DFT results

We ran HSE06@PBE on SnGe2HfO8 (Cmm2) and found that its computed smallest direct gap is 3.599 eV.
When YScSi₂O₇ (No. 12) (C2 site ordering, fraction of unlike pairs = 67%) is calculated with PBEsol (remark: doubtful: it includes the strain energy of another functional's geometry), the energy relative to the C2 order with 100% unlike pairs is 0.813 meV/atom.
We ran PET-OMat-S (machine-learned potential) on ordered Cd₀.₇₅Hg₀.₂₅S₀.₅Se₀.₅ (No. 25) and found that its bulk modulus is 48 GPa.
When HfSF2 (P4/mmm) is calculated with WC, the volume is 20.6 Å³ per atom.
We ran PBE on gold aluminum chromium sulfide (AuAlCr₄S₈) (No. 216) (NM calculation) and found that its lattice constant a is 9.872 Å, its density is 4.753 g/cm³ and its mean distance to the nearest neighbour is 2.242 Å.
We ran r2SCAN+D3(BJ) on WReS4 (Cm) and found that its shortest distance from W to its first shell of neighbours is 2.396 Å and its longest distance from W to its first shell of neighbours is 2.441 Å.
When ordered Hf₀.₅Ti₀.₅Ge (No. 65) (uniaxially strained by -1.5% along [010]) is calculated with vdW-DF-C09, the volume is 17.1 Å³ per atom.
When ordered In₀.₇₅Ga₀.₂₅P (No. 160) (uniaxially strained by +3% along [0001]) is calculated with PBEsol, the mean transverse strain is -0.651 %.
We ran PBE+D3 on Sb₂Se₂Te (No. 160) ((0001) biaxial strain, ε = +1%) and found that its energy relative to the unstrained cell is 1.428 meV/atom and its mean in-plane stress, positive in tension is 0.796 GPa.
When CaMnO3 (Pnma) is measured, the formation enthalpy is -1238 kJ/mol (powder). When calcium manganese oxide (CaMnO₃) (No. 140) is calculated with PBEsol, the formation energy is -2.40 eV per atom.
We ran PBE on GeScSbSe2Te2 (I-4m2) (-1.2% uniaxial strain along [001]) and found that its energy relative to the unstrained cell is 1.467 meV/atom and its uniaxial stress, positive in tension is -1.391 GPa.
In the lab, WP (Pnma) shows a band gap of 0 eV (a metal, no gap). We ran r²SCAN on tungsten phosphide (WP) (No. 186) and found that its computed band gap is 0.00 eV.